| Crystal | Space group | System | Method | Remark | Result | lab value |
|---|---|---|---|---|---|---|
| RbSbO2 | C2/c | on the lattice of CsSbO2 | DFT-PBEsol | - | average distance from each atom to its closest neighbor 2.219 angstrom; average distance from the Rb site to its 6 nearest neighbors 3.157 angstrom | - |
| Sn2GeCdO4 | - | sheet | DFT-PBEsol | - | average distance from each atom to its closest neighbor 2.092 angstrom; thickness between the outermost atoms 2.217 angstrom; a 4.194 angstrom; average distance from the Cd site to its 4 nearest neighbors 2.178 angstrom | - |
| monoclinic Mo4 S1 Se1 Te6 | Pm | +1.5% uniaxial strain along [010], other dimensions held | rev-vdW-DF2 | - | average distance from each atom to its closest neighbor 2.608 angstrom; smallest first-neighbour distance of sulfur 2.415 angstrom; longest center-to-vertex distance in the S coordination polyhedron 2.451 angstrom | - |
| monoclinic Pb1 Si1 Sn2 | P2$_{1}$/m | on the lattice of Sn2GeSi | DFT-r2SCAN | - | average distance from each atom to its closest neighbor 2.820 angstrom; average distance from the Pb site to its 4 nearest neighbors 3.071 angstrom | - |
| monoclinic Cr1 Mo1 N2 | Cm | +2.4% biaxial strain in the (100) plane, other dimensions held | DFT-PBEsol | doubtful: the cells may differ in a second way, such as a distortion that only some of them made, so their differences needn't come from the stated change | average distance from each atom to its closest neighbor 2.040 angstrom; smallest first-neighbour distance of molybdenum 2.084 angstrom; longest center-to-vertex distance in the Mo coordination polyhedron 2.210 angstrom | - |
| monoclinic Cr1 Na1 O2 | C2/m | -4.5% biaxial strain in the (001) plane, other dimensions held | DFT-PBEsol | - | average distance from each atom to its closest neighbor 2.030 angstrom; smallest first-neighbour distance of chromium 1.960 angstrom; longest center-to-vertex distance in the Cr coordination polyhedron 1.966 angstrom | - |
| L10 ZnPd | P4/mmm | - | DFT-PBE | - | average distance from each atom to its closest neighbor 2.671 angstrom; a 2.899 angstrom; c lattice constant 3.424 angstrom; average distance from the Zn site to its 12 nearest neighbors 2.747 angstrom | a = 2.899, c = 3.346 Å (diffraction) |
| Se2 Ta1 | - | atomically thin sheet, +1.5% uniaxial strain along a shortest lattice vector, other dimensions held | DFT-PBE | - | average distance from each atom to its closest neighbor 2.613 angstrom; thickness between the outermost atoms 3.339 angstrom; smallest first-neighbour distance of selenium 2.613 angstrom; longest center-to-vertex distance in the Se coordination polyhedron 2.624 angstrom | - |
| Lu2TaNbO8 | Immm | +2.4% uniaxial strain along [001], other dimensions held | DFT-r2SCAN | - | average distance from each atom to its closest neighbor 2.019 angstrom; smallest first-neighbour distance of tantalum 1.955 angstrom; longest center-to-vertex distance in the Ta coordination polyhedron 2.048 angstrom | - |
| tetragonal Ba1 Sn2 Zn2 | P4/nmm | +2% biaxial strain in the (001) plane, other dimensions held | DFT-PBEsol | - | average distance from each atom to its closest neighbor 2.913 angstrom; smallest first-neighbour distance of zinc 2.679 angstrom; longest center-to-vertex distance in the Zn coordination polyhedron 2.829 angstrom | - |
| hexagonal C3 Nb1 Ta2 | P$\bar{6}$2m | on the lattice of Ta2NbN3 | DFT-r2SCAN | - | average distance from each atom to its closest neighbor 2.127 angstrom; average distance from the C site to its 5 nearest neighbors 2.143 angstrom | - |
| Hf4C3N | Pm-3m | +2.4% biaxial strain in the (001) plane, other dimensions held | DFT-PBE | - | average distance from each atom to its closest neighbor 2.310 angstrom; smallest first-neighbour distance of hafnium 2.310 angstrom; longest center-to-vertex distance in the Hf coordination polyhedron 2.365 angstrom | - |
| Pt2 S6 Sn1 | - | atomically thin sheet, on the lattice of SnPt2Se6 | DFT-PBE | - | average distance from each atom to its closest neighbor 2.450 angstrom; thickness between the outermost atoms 2.650 angstrom; average distance from the S site to its 3 nearest neighbors 2.511 angstrom | - |
| rhombohedral Mo1 N2 Zr1 | R$\bar{3}$m | +3.6% shear strain between [11-20] and [0001] | DFT-PBE | - | average distance from each atom to its closest neighbor 2.194 angstrom; smallest first-neighbour distance of nitrogen 2.189 angstrom; longest center-to-vertex distance in the N coordination polyhedron 2.267 angstrom | - |
| rhombohedral Al2 N1 P1 | R3m | +1.5% biaxial strain in the (0001) plane, other dimensions held | DFT-PBE | - | average distance from each atom to its closest neighbor 2.056 angstrom; smallest first-neighbour distance of nitrogen 1.918 angstrom; longest center-to-vertex distance in the N coordination polyhedron 2.108 angstrom | - |
| monoclinic Cd1 Ni1 Pt2 | C2/m | +1% biaxial strain in the (010) plane, other dimensions held | DFT (LDA) | - | average distance from each atom to its closest neighbor 2.674 angstrom; smallest first-neighbour distance of platinum 2.647 angstrom; longest center-to-vertex distance in the Pt coordination polyhedron 2.835 angstrom | - |